* ThZn4 (space group #139), (100) surface, 8.4 Å film: r²SCAN+SOC theoretical band gap Eg 0.00 eV
* Ca2Mg9La (space group #12), Cu substitutional on Mg (Cu_Mg) (site 3 of 3), 1 in 27: r²SCAN substitution energy E_sub 0.30 eV
* NbRh (space group P4/mmm), Pb substituting for Nb, 1 in 16: WC density of states within about 0.4 eV of the Fermi energy 0.822 states/eV per atom
* CoPt2 (space group #63): PBEsol+SOC density of states within about 0.2 eV of the Fermi energy 1.063 states/eV per atom, largest on-site spin moment 1.863 μB, largest orbital moment magnitude on any atom 0.066 μB
* Si2SSe3 (space group Cm): rMS-RPBEl (remark: doubtful: it includes the strain energy of another functional's geometry) ΔEf -0.47 eV per atom
* Zr3In2Al (space group #123), (110) surface, 4.4 Å film: GGA-PBEsol workfunction 3.78 eV
* Ruddlesden-Popper distrontium titanate (space group #139), (001) surface, 18.8 Å film: HSEsol theoretical band gap Eg 3.49 eV; vs experiment: bulk Sr2TiO4 (I4/mmm): band gap = 3.5 eV (powder, UV-Vis against BaSO4)
* In3N2P (space group #146), neutral vacancy on the P sublattice (V_P) (site 1 of 2), 24-atom cell: GGA-PBEsol theoretical energy separation between the highest filled and lowest empty states 0.000 eV
* BaMgGa3 (space group #119): HSE (remark: doubtful: it includes the strain energy of another functional's geometry) ΔEf -0.42 eV per atom
* V2FePt5 (space group Cmmm): SCAN+rVV10 (remark: doubtful) density of states within about 0.4 eV of the Fermi energy 0.666 states/eV per atom, spin polarisation near the Fermi level -40.04 %, largest on-site spin moment 3.227 μB
* MoRh4 (space group #87), (110) surface, 4.3 Å film: optB86b-vdW density of states within about 0.2 eV of the Fermi energy 1.976 states/eV per atom
* LiScPdSn (space group F-43m), (110) surface, 4.6 Å film: r²SCAN+D3(BJ) VBM depth below vacuum 2.91 eV